## ordered Ta$_{0.5}$Nb$_{0.5}$ (#11)
AM05 results
V/N: 17.6 Å^3/atom

## Zn$_2$PdNb (#123)
HSE06 results
V/N: 15.1 Å^3/atom

## Ga$_3$B$_2$NP$_4$ (#160)
r2SCAN results
V/N: 14.9 Å^3/atom

## In$_2$Te (#63)
PBEsol results
V/N: 29.4 Å^3/atom

## ZrPtSe2Te2 (C2/m)
r2SCAN+rVV10 results
V/N: 25.3 Å^3/atom

## InGa3P4 (P3m1), -1.2% biaxial strain in the (10-10) plane
PET-OMat-S (machine-learned potential) results
V/N: 21.9 Å^3/atom

## Zn$_3$Pd$_2$Sc$_3$ (#189)
HSE12s results
V/N: 18.5 Å^3/atom

## NbZrBa$_2$O$_6$ (#225), under 6 GPa
TM results
V/N: 13.9 Å^3/atom

## ordered Si$_{0.5}$Ge$_{0.5}$ (#164)
HSE06 results
V/N: 21.3 Å^3/atom

## AlIn$_3$N$_3$P (#156)
MACE-MPA-0 (machine-learned potential) results
V/N: 16.6 Å^3/atom

## MgTe (#166)
LDA results
V/N: 30.9 Å^3/atom
observed: MgTe (P63mc): volume = 33.00 Å³/atom (diffraction)

## ZnPt$_3$V$_2$ (#123), under uniaxial strain of -0.75% in the [001] direction
SevenNet-l3i5 (machine-learned potential) results
V/N: 14.4 Å^3/atom

## Zn$_2$TaSi (#123)
r2SCAN results
V/N: 14.5 Å^3/atom

## ordered Na$_{0.5}$Li$_{0.5}$AuF$_4$ (#12), +3.6% isotropic strain within the (001) plane
PBE0 results
V/N: 15.5 Å^3/atom

## Ga$_2$CoNb (#123)
PBEsol results
V/N: 13.7 Å^3/atom

## VRuBi (F-43m)
r2SCAN+SOC results
V/N: 19.2 Å^3/atom